Relaxed structures from a DFT study of Co on Be's site in BeO (P63mc)

They can include metastable forms and reference structures, such as a clean host or a free molecule. Learned potentials proposed many of the starting structures, and made any amorphous part.

A periodic cell (Be51CoO52, charge -3), relaxed in DD-RSH-CAM with forces of up to 0.13 eV/Å left:
104
Lattice="6.7271 6.991 0 -2.6908 9.3213 0 4.0363 2.3303 8.741" pbc="T T T"
Be 4.02 13.231 0.001
Co 0.034 1.781 0.105
Be 1.229 3.564 0.065
Be -0.558 11.097 0.182
O 5.387 10.903 1.625
O 4.047 3.865 1.667
O 0.002 6.222 1.66
O 2.708 6.242 1.667
O 5.364 6.188 1.669
O -1.334 8.524 1.664
O 1.342 8.547 1.653
O 4.037 8.547 1.664
O -0.001 10.871 1.745
O 2.706 10.874 1.656
O 4.036 13.211 1.659
Be 0.125 2.975 1.784
O 1.425 3.986 1.781
O 6.693 8.393 2.07
Be 2.682 3.119 2.234
Be 4.03 5.421 2.179
Be 1.355 5.465 2.204
Be 0.002 7.764 2.175
Be 2.693 7.788 2.169
Be 1.345 10.104 2.162
Be 4.082 10.101 2.169
Be 2.7 12.42 2.18
Be 5.403 12.412 2.182
Be 4.039 14.764 2.182
Be 5.349 7.729 2.273
Be -1.348 10.068 2.279
O 4.027 5.423 3.833
O 1.334 5.463 3.848
O 0.005 7.763 3.84
O 2.679 7.786 3.823
O 1.362 10.093 3.841
O 4.053 10.092 3.833
O 2.7 12.423 3.834
O 5.391 12.425 3.836
O 4.048 14.754 3.83
O 2.704 3.101 3.88
O 5.312 7.734 3.919
O 8.12 7.73 3.932
O 6.734 10.104 3.991
Be 2.663 6.23 4.338
Be 1.319 3.878 4.381
Be 4.036 3.873 4.389
Be 5.385 6.206 4.378
Be 1.343 8.549 4.369
Be 4.023 8.541 4.4
Be 6.723 8.56 4.351
Be 0.015 10.868 4.399
Be 2.708 10.859 4.36
Be 5.417 10.853 4.388
Be 4.053 13.195 4.371
Be 6.728 13.203 4.379
Be 5.394 15.525 4.402
O 2.636 6.253 5.925
O 4.046 3.887 6.012
O 5.425 6.212 5.97
O 4.023 8.541 6.034
O 6.738 8.53 6.048
O 9.43 8.536 6.031
O 1.336 8.553 6.016
O 2.69 10.84 5.983
O 5.364 10.868 6.041
O 8.078 10.899 6.034
O 4.058 13.205 5.99
O 6.724 13.217 6.011
O 5.398 15.523 6.032
Be 4.022 5.51 6.446
Be 8.072 12.44 6.546
Be 2.683 3.111 6.581
Be 2.685 7.773 6.565
Be 5.393 7.754 6.605
Be 8.069 7.763 6.573
Be 1.347 10.104 6.566
Be 4.038 10.092 6.58
Be 6.729 10.093 6.562
Be 2.735 12.4 6.56
Be 5.388 12.418 6.615
Be 4.043 14.742 6.569
Be 6.728 14.754 6.571
O 3.941 5.855 7.896
O 2.905 12.227 8.076
O 6.764 5.458 8.168
O 8.066 7.733 8.218
O 2.639 7.853 8.206
O 5.402 7.855 8.199
O 9.261 10.005 8.152
O 4.058 10.055 8.214
O 6.731 10.091 8.214
O 5.537 12.358 8.171
O 8.095 12.448 8.187
O 6.731 14.759 8.212
O 8.06 17.097 8.211
Be 4.069 8.533 8.726
Be 6.71 8.541 8.73
Be 9.395 8.554 8.736
Be 2.732 10.86 8.724
Be 5.397 10.897 8.709
Be 8.081 10.87 8.724
Be 6.726 13.178 8.72
Be 9.412 13.259 8.687
Be 5.359 15.51 8.738

A periodic cell (Be51CoO52, charge -3), relaxed in r2SCAN with forces of up to 0.28 eV/Å left:
104
Lattice="6.7271 6.991 0 -2.6908 9.3213 0 4.0363 2.3303 8.741" pbc="T T T"
Be 4.094 8.553 0.001
Be 5.469 10.706 0.032
Be 1.335 13.179 0.001
Be 4.049 13.195 0.005
Be 1.249 3.663 0.06
Be -0.512 11.076 0.143
Co 0.05 1.923 0.157
O 4.038 3.873 1.665
O 1.403 3.97 1.746
O -0.001 6.223 1.667
O 2.702 6.239 1.666
O 5.365 6.197 1.661
O -1.328 8.526 1.66
O 1.339 8.55 1.656
O 4.028 8.555 1.678
O -0.013 10.882 1.716
O 2.687 10.877 1.66
O 5.321 10.954 1.736
O 4.025 13.225 1.663
Be 6.718 10.03 1.841
O 6.718 8.402 1.989
Be 2.67 3.12 2.223
Be 4.029 5.43 2.173
Be 1.346 5.461 2.199
Be 5.358 7.748 2.231
Be 0.005 7.764 2.178
Be 2.691 7.789 2.172
Be 1.335 10.108 2.155
Be 4.049 10.112 2.201
Be 2.695 12.425 2.177
Be 5.378 12.447 2.208
Be 4.038 14.773 2.173
Be -1.344 10.068 2.254
O 4.032 5.429 3.825
O 1.331 5.456 3.844
O 0.007 7.767 3.844
O 2.681 7.784 3.826
O 1.352 10.092 3.834
O 2.7 12.422 3.829
O 4.051 14.761 3.82
O 2.693 3.1 3.861
O 8.108 7.739 3.916
O 5.336 7.755 3.888
O 4.034 10.09 3.856
O 6.725 10.107 3.945
O 5.383 12.448 3.861
Be 2.665 6.228 4.335
Be 1.316 3.877 4.373
Be 4.035 3.867 4.362
Be 5.399 6.221 4.352
Be 1.347 8.547 4.377
Be 4.029 8.54 4.4
Be 6.725 8.566 4.362
Be 0.01 10.868 4.396
Be 2.697 10.86 4.369
Be 5.406 10.864 4.381
Be 4.045 13.207 4.38
Be 6.725 13.206 4.39
Be 5.393 15.529 4.398
O 2.647 6.24 5.926
O 5.442 6.22 5.941
O 4.046 3.87 5.974
O 1.344 8.541 6.024
O 4.035 8.526 6.037
O 6.739 8.536 6.047
O 9.429 8.529 6.026
O 2.689 10.84 5.991
O 5.369 10.868 6.04
O 8.078 10.89 6.024
O 4.047 13.209 6
O 6.728 13.211 6.022
O 5.4 15.521 6.032
Be 4.045 5.469 6.39
Be 2.696 3.112 6.585
Be 2.696 7.745 6.594
Be 5.396 7.745 6.602
Be 8.075 7.762 6.576
Be 1.351 10.094 6.569
Be 4.039 10.085 6.579
Be 6.734 10.098 6.575
Be 2.711 12.408 6.559
Be 5.377 12.422 6.617
Be 8.082 12.432 6.557
Be 4.04 14.747 6.564
Be 6.734 14.748 6.576
O 4.024 5.782 7.84
O 9.284 9.999 8.146
O 2.85 12.253 8.086
O 6.759 5.459 8.177
O 8.073 7.731 8.219
O 2.67 7.799 8.223
O 5.408 7.814 8.22
O 4.054 10.055 8.214
O 6.728 10.092 8.22
O 5.493 12.38 8.188
O 8.086 12.434 8.188
O 6.737 14.754 8.215
O 8.068 17.076 8.209
Be 4.052 8.513 8.731
Be 6.721 8.543 8.735
Be 9.417 8.56 8.735
Be 2.712 10.863 8.727
Be 5.39 10.898 8.715
Be 6.728 13.177 8.724
